Stillinger-Weber (force field) gives Cd₃ZnSe₄ (space group #121) a softest optical mode frequency at q = 0 (negative if unstable) of 106.1 cm-1.
PBEsol+D3 gives MgSnO3 (space group P21/m) (+3% biaxial strain in the (001) plane) a calculated Eg^dir of 1.721 eV.
DFT-r2SCAN predicts that BaSrAl3GaO8 (space group P3) has a low-frequency dielectric constant of 12.
vdW-DF-C09 gives KCaBr₃ (potassium calcium bromide) (space group #63) a calculated E_gap of 4.5 eV.
DFT-r2SCAN gives Si3C (space group R3m) (remark: doubtful: the k-mesh, or the interpolation on it, may be too coarse) a resistivity–mean free path product in the basal plane of 24.21 10⁻¹⁶ Ω m² and a c-axis resistivity scaling figure of merit (ρ0λ) of 40.15 10⁻¹⁶ Ω m².
DFT-PBEsol predicts that PbO₂ (lead dioxide) (space group #58) (at 4.5 GPa) (remark: without LO-TO splitting) has a highest-frequency Γ mode without LO–TO splitting of 641 cm-1. Experiment gives PbO2 (P42/mnm) at ambient pressure a highest zone-centre phonon of 653 cm⁻¹ (Raman).
DFT-r2SCAN predicts that Ge3Si2 (space group R-3m) has an atomic volume of 22 A^3/atom.
HSEsol predicts that MgScNO (space group #123) (at 2.5 GPa) has a calculated Eg^dir of 1.859 eV.
DFT-PBEsol gives InAs (indium arsenide) (space group #194) an atomic volume of 23 A^3/atom. When InAs (F-43m) is measured, the volume is 27.79 Å³/atom (diffraction).
HSE12s predicts that TiAu₃In₂ (space group #123) has a net magnetic moment μ of 0.2 μ_B/atom.
DFT (LDA) gives CaGaH₅ (space group #4) an atomic volume of 10 A^3/atom.
r2SCAN-L predicts that SrVF6 (space group R-3m) has an E_form of -3.4 eV/atom.
DFT-PBEsol predicts that RhAl7 (space group P4/mmm) (remark: without LO-TO splitting) has a highest-frequency Γ mode without LO–TO splitting of 356 cm-1.
MACE-MPA-0 (machine-learned potential) predicts that Sn₂GePb₇ (space group #160) (remark: without LO-TO splitting) has a highest-frequency Γ mode without LO–TO splitting of 146 cm-1.
DFT-r2SCAN gives ScV₅ (space group #65) a density ρ of 5.623 g cm⁻³, a mean NN distance of 2.565 Å, an a of 4.398 Å, a b of 9.286 Å, a c-axis length of 4.333 Å and an average first-shell bond length around the V site of 2.794 Å.
r2SCAN+rVV10 predicts that Ti₃Rh₂NiGaAl₂ (space group #38) has an E_form of -0.8 eV/atom.